crystal  symmetry  case  expt.  theory  computed energy gap [eV]
TiSnWSe6  Cm  -  -  HSE06  0.00
ordered Si0.5Ge0.5O2  I41md  -2% axial strain in the [001] direction  -  PBEsol  3.24
zinc selenide (ZnSe)  P6222  -  ZnSe (zincblende, F-43m): band gap 2.67 eV  GW (G0W0@PBE)  1.59
Cs2Te3  Cmc21  -  -  PBE  0.52
Y2HfGeO7  Cm  -0.8% axial strain in the [010] direction  -  HSE06@PBE  6.07
CdCuSSe  R3m  on the lattice of CdMnSSe  -  PBEsol  0.00
CuSnO2  P4mm  +1.5% uniaxial strain along [001]  -  PW91  0.00
zirconium silicate (ZrSiO4)  Cmmm  -  ZrSiO4 (I41/amd): band gap 7.1 eV (estimate from synchrotron-excited luminescence spectra)  LDA  1.36